First-principles data

With r2SCAN, we obtain for Ba1 O2 Sr1 (No. 166) a computed band gap of 3.0 eV.

With HSE06, we obtain for BiS2 (C2/m) a computed band gap of 1.7 eV. Experimentally, BiS2 (C2/m) has an optical gap of 1.1 eV (at an unstated temperature, by UV-Vis-NIR spectroscopy).

Calculations on α-ThSi2-type lanthanum disilicide with vdW-DF-cx yield a computed band gap of 0.0 eV. Experiment gives it a band gap of 0 eV (a metal, no gap).

Calculations on Ge3Si13 (P1) with r2SCAN yield a computed band gap of 0.8 eV.

With HSE06, we obtain for Cu2HgIn2S5 (C2) a computed band gap of 0.9 eV.

Calculations on spinel cadmium indium oxide with DD-RSH-CAM with spin-orbit coupling yield a computed band gap of 3.6 eV.

With HSE06, we obtain for Ca1 Cu2 O4 (No. 88) a computed band gap of 2.3 eV.

Calculations on Ga4 O8 Si1 (No. 12) with HSE06 yield a computed band gap of 4.6 eV.

With an optimally tuned hybrid with spin-orbit coupling, we obtain for ZnGa4As4S (R3m) a computed band gap of 1.5 eV.

Calculations on Ga2SiTe (I-42d) with HSEsol yield a computed band gap of 1.3 eV.

Calculations on InSiSe3 (P-31m) with HSE06 yield a computed band gap of 1.6 eV.

With HSE06, we obtain for In2 Mg2 S5 (No. 164) a computed band gap of 2.1 eV.

With GW (G₀W₀@HSE06), we obtain for I2 Sc2 Si1 (No. 166) (start: HSE06) a computed band gap of 0.5 eV.

Calculations on La3 O6 Pb1 (No. 148) with HSE06 yield a computed band gap of 3.1 eV.

With HSE06, we obtain for KGd2CuSe4 (Cmcm) a computed band gap of 1.7 eV.

Calculations on Ba1 La3 Se4 (No. 194) with r²SCAN+rVV10 yield a computed band gap of 0.0 eV.

With HSE06, we obtain for Be17 Ca12 O29 (No. 216) a computed band gap of 5.0 eV.

With DD-r²SCANH with spin-orbit coupling, we obtain for NaCl-type barium polonide a computed band gap of 1.8 eV.

Calculations on As1 P1 Si1 Zn1 (No. 9) with HSE06 yield a computed band gap of 1.8 eV.

With HSE06, we obtain for layered perovskite K2La2Ti3O10 a computed band gap of 3.6 eV. Experimentally, it has a band gap of 3.43 eV (powder, diffuse reflectance).

With HSE06, we obtain for Rb2Cu2SnTe4 (Fmm2) a computed band gap of 1.0 eV.

With HSE06, we obtain for Ga1 Se2 Ta4 Te6 (No. 44) a computed band gap of 0.6 eV.

With r2SCAN, we obtain for HoCuGe (P63mc) (remark: 4f levels left out) a computed band gap of 0.0 eV.

Calculations on Al5 C3 N1 (No. 194) (spin polarization neglected) with r2SCAN yield a computed band gap of 1.8 eV. When Al5 C3 N1 (alloy, P63/mmc) is measured, the band gap is 2.2 eV.

Calculations on Al2 Mg1 Si2 (No. 164) with optB86b-vdW yield a computed band gap of 0.0 eV.

With r2SCAN, we obtain for Cd3 Mn2 Te5 (No. 119) a computed band gap of 1.8 eV.

With HSE06, we obtain for Ag1 Al3 As2 Te2 (No. 8) a computed band gap of 0.9 eV.

With PBE0, we obtain for monoclinic Li2ZrO3 (C2/c) a computed band gap of 6.3 eV. Experiment gives it a smallest direct gap of 5.5 eV (powder, UV-vis diffuse reflectance).

With HSE06, we obtain for AgZnGaTe3 (C2221) a computed band gap of 1.4 eV.

Calculations on Ga8SbP7 (F-43m) with DD-RSH-CAM with spin-orbit coupling yield a computed band gap of 1.4 eV.

With r²SCAN+rVV10, we obtain for BaCa2P2 (P-3m1) a computed band gap of 1.8 eV.

With r2SCAN, we obtain for As1 S1 Sc2 (No. 166) a computed band gap of 0.0 eV.